{"compound": "h-triiron tetraoxide", "space_group": "#63", "system": "external pressure of 15 GPa", "method": "PET-OMat-S (machine-learned potential)", "remark": "not the ground state", "average volume per atom [A^3/atom]": 10, "measured": "Fe3O4 (Fd-3m) at ambient pressure: volume 10.58 Å³/atom (diffraction)"}
{"compound": "MgScAlTe4", "space_group": "I-4", "method": "DFT-r2SCAN", "average volume per atom [A^3/atom]": 35}
{"compound": "Li2CuIn", "space_group": "#216", "method": "DFT-r2SCAN", "average volume per atom [A^3/atom]": 15}
{"compound": "AlMo", "space_group": "#12", "method": "PET-OMat-S (machine-learned potential)", "average volume per atom [A^3/atom]": 15}
{"compound": "PbTiGeO5", "space_group": "#15", "system": "external pressure of 8 GPa", "method": "DFT-r2SCAN", "average volume per atom [A^3/atom]": 12}
{"compound": "C4H6O2", "space_group": "#14", "system": "external pressure of 1.5 GPa", "method": "rVV10", "average volume per atom [A^3/atom]": 8, "measured": "C4H6O2 (P21/c) at ambient pressure: volume 8.96 Å³/atom (180 K, diffraction)"}
{"compound": "GeSc2Se2Te2", "space_group": "#166", "method": "DFT-PBEsol", "average volume per atom [A^3/atom]": 28}
{"compound": "VAl2Fe", "space_group": "#139", "method": "DFT-PBEsol", "average volume per atom [A^3/atom]": 13}